DFT results

Formula; Space group; System; Functional; Remark; Result; measured
hexagonal ordered W₀.₂₅Mo₀.₇₅N; P6̄m2; sheared by +3.6% between the [112̄0] and [11̄00] axes; revPBE; -; DOS within ~0.2 eV of E_F 0.362 states/eV per atom; -
orthorhombic Al₂InLa₂Sb; Imm2; (001) biaxial strain, ε = -1%; PET-OMat-S (machine-learned potential); -; "energy relative to the unstrained structure 1.320 meV atom⁻¹; average in-plane stress (tensile positive) -0.805 GPa"; -
Hf2TiSnO8; P2; -; SevenNet-0 (machine-learned potential); without LO-TO splitting; highest Γ-point phonon frequency 740 cm^-1; -
LiCo2GaO4; C2/m; at 8 GPa; PBE; -; theoretical bandgap 0.0 eV; -
hexagonal SnSe; P6₃/mmc; -; SCAN; -; "DOS within ~0.2 eV of E_F 0.155 states/eV per atom; avg. Fermi velocity v_F 5.892 10⁵ m/s"; -
zinc-blende SiC; -; -; LDA; doubtful: it includes the strain energy of another functional's geometry; ΔE relative to R3m -0.21 meV atom⁻¹; -
orthorhombic CoBaSO; Cmcm; spin polarization neglected; PBE; -; DOS within ~0.4 eV of E_F 0.908 states/eV per atom; -
rhombohedral AlB₄N₅; R3m; -; PBEsol; -; theoretical minimum direct band gap 3.743 eV; -
tetragonal PdCo₂RuSi₈; P4/mmm; -; PBE; -; "lattice constant a 3.803 Å; c-axis length 11.78 Å; density 5.362 g/cm^3; mean nearest-neighbour (NN) spacing 2.345 Å"; -
rhombohedral SnPbSSe; R3m; at p = 3 GPa; PBE; -; cell volume per atom 26 Å3/atom; -
orthorhombic VInSr₂S₆; Pmm2; -; PBEsol; -; "lattice constant a 4.385 Å; b 8.344 Å; c-axis length 6.522 Å; density 3.711 g/cm^3; mean nearest-neighbour (NN) spacing 2.440 Å"; -
monoclinic W₂Ta₃C₅; C2/m; (001) plane strained biaxially by -4.5%, remaining dimensions unchanged; PBEsol; -; "mean nearest-neighbour (NN) spacing 2.103 Å; shortest Ta nearest-neighbour distance 2.104 Å; longest Ta bond length in the first coordination shell 2.198 Å"; -
ordered InTe₀.₂₅Se₀.₂₅S₀.₅; -; 2D sheet; LDA; doubtful; ionization energy 5.7 eV; -
cubic LiRbSe; F4̄3m; -; GW (G0W0 from PBE); -; theoretical bandgap 3.5 eV; -
monoclinic MgSiO₃; C2/m; -; PBEsol; -; cell volume per atom 9 Å3/atom; MgSiO3 (Pbca): volume = 10.40 Å³/atom (diffraction)
L12 Pd₃Y; -; -; r2SCAN; -; cell volume per atom 17 Å3/atom; volume = 16.83 Å³/atom (diffraction)